Computed values

A (331) slab of cubic Ru2SnZn (space group Fm-3m, #225) was studied in DFT-PBEsol (remark: perhaps lowered by a distortion), where its surface energy γ equals 2.01 J/m².
Within r2SCAN+D4, TeSeO5 (space group P-1) is found to have an incompressibility of 38 GPa.
Within r2SCAN0, monoclinic BiFMg16O31Si7 (space group Cm, #8) is found to have an atomic volume of 9.7 Å3/atom.
monoclinic La4O12Ti3 (space group P2_1/c, #14) was studied in a learned potential, on a structure that the potential relaxed and DFT didn't, where its mean atomic volume of the structure optimised with a machine-learned potential and not with DFT equals 12.95 Å3/atom, its MLFF formation energy E_form of the MLFF-optimised structure without DFT re-optimisation equals -3.623 eV per atom and its ΔE_MLIP vs. competing phases (MLIP-relaxed, not DFT-relaxed) equals 52 meV/atom. Measurements on La4O12Ti3 (R-3) find a volume of 12.33 Å³/atom (diffraction).
Within DFT-r2SCAN, orthorhombic Au2Nb5Zn (space group Pmm2, #25) is found to have an atomic volume of 17.3 Å3/atom.
A (100) slab of monoclinic Al2CoGaO6 (space group Pc, #7) (NM calculation) was studied in DFT-r2SCAN, where its surface energy γ equals 1.66 J/m².
Within DFT-r2SCAN, a (100) slab of orthorhombic GeNiZr (space group Pnma, #62) (NM calculation) is found to have a vacuum work function of 3.71 eV.
hexagonal CuHo3Se7Si (space group P6_3, #173) was studied in DFT-r2SCAN, where its ΔE_f equals -1.52 eV per atom.